- ErFe2Si2 (I4/mmm): SevenNet-l3i5 (machine-learned potential) cell volume per atom 14.8 Å^3/atom
- Cu2ZnI4 (I-42m), -1% uniaxial strain along [100]: GFN1-xTB (tight binding) cell volume per atom 32.7 Å^3/atom
- orthorhombic NiGe (Pnma), under uniaxial strain of -2% in the [001] direction: r2SCAN cell volume per atom 13.2 Å^3/atom; vs measured: unstrained NiGe (Pnma): volume = 13.40 Å³/atom (diffraction)
- thortveitite-type Sc2Si2O7, -1.2% isotropic strain within the (001) plane: r2SCAN cell volume per atom 11.4 Å^3/atom; vs measured: unstrained Sc2Si2O7 (C2/m): volume = 11.47 Å³/atom (diffraction)
- TiPd2 (Immm): LDA (remark: doubtful: it relaxed to a cell whose proportions differ from the given one's by over 8%) cell volume per atom 14.4 Å^3/atom
- Ba2ZnWO6 (Fm-3m): r2SCAN+SOC cell volume per atom 13.4 Å^3/atom; vs measured: volume = 13.37 Å³/atom (diffraction)
- InCu3O2 (R-3m): r2SCAN cell volume per atom 15.7 Å^3/atom
- Sr2PdPtSn6 (Amm2): r2SCAN cell volume per atom 26.3 Å^3/atom